Within DFT-PBE, PtPdGeSi (Pmn21, #31) (-1% axial strain in the [001] direction) is found to have a lattice parameter a of 3.628 angstrom, a unit-cell parameter b of 5.756 angstrom, a c of 6.094 angstrom, a density of 10.50 g cm⁻³, a mean distance to the closest neighbouring atom of 2.492 angstrom and a minimum distance from Si to its nearest neighbors of 2.439 angstrom. Within DFT-PBE, Rb3Na2Br5 (I4/mmm, #139) is found to have a volume per atom of 38 Å³ per atom. LaNiSi (I41md, #109) (-1.5% equibiaxial strain in (001)) was studied in DFT (r2SCAN), where its strain perpendicular to the (001) plane equals 1.400 %. Within DFT-PBEsol, Ru2RhCo (Pmm2, #25) (+2% equibiaxial strain in (001)) is found to have an electronic DOS in a window of about ±0.4 eV centered on the Fermi energy of 1.228 states/eV per atom, a largest local spin magnetic moment μ_spin of 1.229 μ_B and a direction-averaged in-plane stress σip (positive for tension) of 11.09 GPa. Within PW91, lithium indium telluride (LiInTe2) (P3m1, #156) (+2.25% equibiaxial strain in (0001)) is found to have a wavenumber of the lowest-lying optical phonon at the Brillouin zone centre (negative if imaginary) of 30.31 cm^-1. chromium antimonide (CrSb) (P63/mmc, #194) (in the TiSb lattice) was studied in r2SCAN+rVV10, where its electronic DOS in a window of about ±0.2 eV centered on the Fermi energy equals 0.467 states/eV per atom, its spin polarization P close to the Fermi level equals 69.20 % and its largest local spin magnetic moment μ_spin equals 3.392 μ_B. In the lab, unstrained CrSb (P63/mmc) shows an ordered moment of 2.7 μB (for Cr, 298 K, neutron diffraction). Ti4V3N7 (C2/m, #12) was studied in WC (remark: doubtful: it includes the strain energy of another functional's geometry), where its formation energy equals -1.6 eV per atom. Li2CdSiS4 (I-4, #82) (uniaxially strained by -3% along [001], zero transverse strain) was studied in DFT (r2SCAN), where its calculated band gap equals 3.8 eV. As measured, unstrained Li2CdSiS4 (Pmn21) has a band gap of 3.76 eV. CdHgZn2Te4 (Cm, #8) was studied in Stillinger-Weber (force field), where its bulk modulus B equals 48 GPa. Within rSCAN, Zn2SSe (P3m1) (+1.5% uniaxial strain along [11-20]) is found to have a volume per atom of 21 Å³ per atom. trigonal Te (P3121) (-1% biaxial strain in the (0001) plane) was studied in DFT-PBE, where its lattice parameter a equals 4.470 angstrom, its c equals 5.993 angstrom, its density equals 6.130 g cm⁻³, its mean distance to the closest neighbouring atom equals 2.898 angstrom, its minimum distance from Te to its nearest neighbors equals 2.898 angstrom and its longest center-to-vertex distance in the Te coordination polyhedron equals 2.898 angstrom. Measurements on unstrained Te (hexagonal, P3121) find a = 4.457, c = 5.927 Å. Measurements on unstrained Te (hexagonal-rhombohedral, metallic, P3121) find a density of 6.24 g/cm³. HfMn6Sn6 (P6/mmm, #191) was studied in DFT-PBEsol, where its density equals 9.396 g cm⁻³, its mean distance to the closest neighbouring atom equals 2.699 angstrom, its lattice parameter a equals 5.315 angstrom, its c equals 8.817 angstrom and its mean bond length between the Hf site and its 20 nearest neighbours equals 3.272 angstrom. When it is measured, a = 5.449, c = 8.977 Å (300 K, neutron powder diffraction). Within SevenNet-0 (machine-learned potential), Sc2InGaSe6 (R3, #146) (+2% (0001) biaxial strain, out-of-plane dimension fixed) is found to have an elastic strain energy of 8.147 meV per atom and a direction-averaged in-plane stress σip (positive for tension) of 2.560 GPa. Within DFT-PBE, alpha-lithium aluminate (+1% equibiaxial strain in (0001)) is found to have a calculated band gap of 5.9 eV. zinc silicon nitride (ZnSiN2) (P-6m2, #187) was studied in PET-OMat-S (machine-learned potential) (remark: doubtful: it includes the strain energy of another functional's geometry), where its formation energy equals 0.4 eV per atom. BaHg2Si2Se7 (Pc, #7) (+2% equibiaxial strain in (001)) was studied in HSE06@PBE, where its calculated minimum direct band gap equals 1.897 eV. Within DFT-PBEsol, Na2VMoO4 (C2/m, #12) (remark: doubtful) is found to have a lattice parameter a of 11.44 angstrom, a unit-cell parameter b of 2.875 angstrom, a c of 4.972 angstrom, a density of 5.268 g cm⁻³, a mean distance to the closest neighbouring atom of 2.109 angstrom and an angle between the a and c axes of the conventional cell of 98.09 °. cubic spinel cadmium indate was studied in DFT (r2SCAN), where its CBM effective mass equals 0.20 m_e. BaCuIrAs2 (I-4m2, #119) was studied in DFT-PBE, where its calculated band gap equals 0.0 eV. Within revPBE, Tl2NiSnTe4 (I-42m, #121) is found to have a magnetization M of 0.1 μ_B/atom. Cd2Zn2S3Se (Cm, #8) was studied in DFT-PBEsol, where its calculated minimum direct band gap equals 1.214 eV. Within SevenNet-0 (machine-learned potential), Zr4RuPt3Si4 (Pm) (+3% uniaxial strain along [010]) is found to have a volume per atom of 17 Å³ per atom. Within DFT (LDA), a sheet of V2O5 is found to have a VBM depth below vacuum of 9.1 eV. BaBrI (F-43m, #216) was studied in GW (G0W0@LDA), where its calculated minimum direct band gap equals 5.942 eV. In experiments on BaBrI (Pnma), the band gap is 5.58 eV (measured exciton peak). Within DFT-PBEsol, TiTaC2 (P63mc, #186) is found to have a formation energy of -0.2 eV per atom. Within GFN1-xTB (tight binding), HfTi3O8 (C2/m, #12) (uniaxially strained by +1.6% along [001], zero transverse strain) (remark: doubtful) is found to have a CBM effective mass of 1.35 m_e. Within DFT (r2SCAN), Ag6CuVF12 (R-3, #148) is found to have a magnetization M of 0.0 μ_B/atom. Within DFT-PBEsol, FePt2Cu (Pmmm, #47) (+1% axial strain in the [010] direction) is found to have an electronic DOS in a window of about ±0.4 eV centered on the Fermi energy of 0.736 states/eV per atom, a largest local spin magnetic moment μ_spin of 3.076 μ_B, an elastic strain energy of 0.690 meV per atom and an applied uniaxial stress (σ > 0 for tension) of 1.662 GPa. Within DFT (LDA), SrPbHf2O6 (P4/mmm, #123) (remark: doubtful) is found to have a CBM effective mass of 0.46 m_e. Within r2SCAN+D3(BJ)-ATM, rubidium tantalate (RbTaO3) (R3m, #160) is found to have a relative total energy (Amm2 phase taken as zero) of 0.01 meV per atom. Within EAM (force field), Co2NiCu3 (P-3m1, #164) is found to have an elastic stiffness c44 of 50.79 GPa, an isotropic Poisson ratio (VRH) of 0.317, a polycrystalline longitudinal sound velocity of 5.055 km/s, an isotropic aggregate VS of 2.619 km/s and a Debye temperature from elastic wave velocities of 387.4 K. Within GFN1-xTB (tight binding), silver (Ag) (R-3m, #166) is found to have a wavenumber of the lowest-lying optical phonon at the Brillouin zone centre (negative if imaginary) of 55.88 cm^-1.